Simulation summary

According to HSE06+D3(BJ), bismuthinite (bismuth sulfide) (#62) (-0.75% biaxial strain in the (100) plane) has a theoretical direct band gap of 1.905 eV, a strain energy Es of 0.873 meV atom⁻¹ and a mean in-plane stress σ∥ (positive = tensile) of -0.829 GPa. Experiment gives Bi2S3 (Pnma) a smallest direct gap of 1.7 eV (electrodeposited film). According to DSH+SOC, YTaN2O (Ima2) has a theoretical direct band gap of 2.524 eV. Experiment gives YTaN2O (alloy, Pnma) a band gap of 2.1 eV (diffuse reflectance).